According to PBEsol+DMFT, the yttrium iron boride YFeB (P4/nmm) (under biaxial strain of +2% in the (001) plane) has a largest screened d-shell local moment in the paramagnetic phase of 0.371 μ_B, a largest equal-time local magnetic moment of any d shell of 1.726 μ_B and a quasi-particle mass in units of the bare band mass of 1.281.

According to PET-OMAD-S (machine-learned potential), NiAs-type ZrTe (P63/mmc) has an elastic-constant Debye temperature TD of 328.7 K.

According to mBJ, the strontium magnesium oxide SrMgO₄ (C2) has a hole effective mass mh* harmonically averaged over directions of 2.432 m0 and a median optical transition energy of 12.06 eV.

According to PBEsol, the copper vanadium oxide CuV₃O₈ (C2/m) has an average DOS within approximately ±0.4 eV of the Fermi level of 0.358 states/eV per atom and a maximum site-projected spin moment of 0.176 μ_B.

According to r2SCAN, In₃BP₄ (Imm2) (under biaxial strain of +2.4% in the (001) plane) has a maximum first-shell P–neighbour separation r_max of 2.588 Å and a strain perpendicular to the (001) plane of -2.378 %.

According to PBEsol, Al7GaP2As6 (Pmm2) has a cell volume per atom of 22.2 Å^3/atom.

At the PBEsol level, the Zr-V-Cr compound Zr₂V₃Cr (R-3m) shows a cell volume per atom of 15.6 Å^3/atom.

At the rMS-RPBEl level, the Mo-Au compound MoAu₄ (C2/m) (under biaxial strain of +1% in the (010) plane) shows an average DOS within approximately ±0.4 eV of the Fermi level of 0.667 states/eV per atom and a maximum site-projected spin moment of 1.766 μ_B.

According to PBEsol, the rubidium potassium scandium sulfide RbKSc₂S₄ (P-6m2) has a cell volume per atom of 22.8 Å^3/atom.

According to PBEsol, the cadmium scandium oxide CdSc₂O₄ (Fd-3m) (at 4 GPa) has a cell volume per atom of 12.6 Å^3/atom.

At the HSE06+D3 level, SnBiTe3 (R-3) shows a cell volume per atom of 35.7 Å^3/atom.

According to PBEsol, NaCl-type tin antimonide has a cell volume per atom of 28.2 Å^3/atom. In the lab, SnSb (Fm-3m) shows a volume of 28.79 Å³/atom (diffraction).

At the PBEsol level, the Ru-Al-Co compound Ru₃AlCo₃ (R3m) (remark: not the ground state) shows a cell volume per atom of 12.3 Å^3/atom.

According to r2SCAN, the Ag-In-Sn compound Ag₉InSn₂ (P-6m2) (under biaxial strain of +3% in the (0001) plane) has an average DOS within approximately ±0.4 eV of the Fermi level of 0.302 states/eV per atom and a mean in-plane stress (negative in compression) of 3.122 GPa.

According to PBEsol, the Au-Ag compound AuAg₅ (C2/m) (at 16 GPa) has a cell length a of 9.229 Å, a lattice constant b of 2.768 Å, a lattice parameter c of 7.874 Å, a D_calc of 13.43 g/cm³, a nearest-neighbor distance averaged over all atoms of 2.766 Å and an average of the 12 shortest interatomic distances from the Ag site of 2.778 Å.

At the r2SCAN level, Ag2AuCu5 (Amm2) (at 5 GPa) shows a cell length a of 3.763 Å, a lattice constant b of 7.395 Å, a lattice parameter c of 7.656 Å, a D_calc of 11.39 g/cm³, a nearest-neighbor distance averaged over all atoms of 2.612 Å and a shortest Cu–X distance (X in the first shell) of 2.588 Å.

At the HSEsol level, PSeCl (P21/m) (on the lattice of AsSeCl) shows a theoretical energy gap of 1.08 eV.

According to PBEsol, α-cesium perrhenate (I4₁/amd) has a min. optical phonon freq. at Γ (imag. as negative) of -57.44 1/cm, an average ε∞ of 2.664, a long-wavelength refractive index n∞ averaged over polarisation directions of 1.632 and a Δn (ne − no) of -0.004.

According to PBEsol, Mg2PdAl (P4/mmm) has a cell volume per atom of 16.7 Å^3/atom.

According to EAM (force field), the Co-Pt compound Co₅Pt₄ (I4/mmm) (remark: without LO-TO splitting) has a highest optical phonon frequency at Γ of 249 1/cm.

At the r2SCAN level, the Zr-Ru-Ga compound Zr₄RuGa (P4/mcc) shows a cell volume per atom of 20.4 Å^3/atom.

At the LDA level, the strontium magnesium sulfide SrMgS₂ (Pmmn) shows a heat of formation of -2.02 eV per atom.

At the PBEsol level, the calcium zinc oxide CaZn₂O₃ (Immm) shows a K0 of 135 GPa.

According to HSE06+D3(BJ), Bi2Te3-type diindium tritelluride has a cell volume per atom of 28.9 Å^3/atom. In experiments on In2Te3 (F-43m), the volume is 35.18 Å³/atom (diffraction).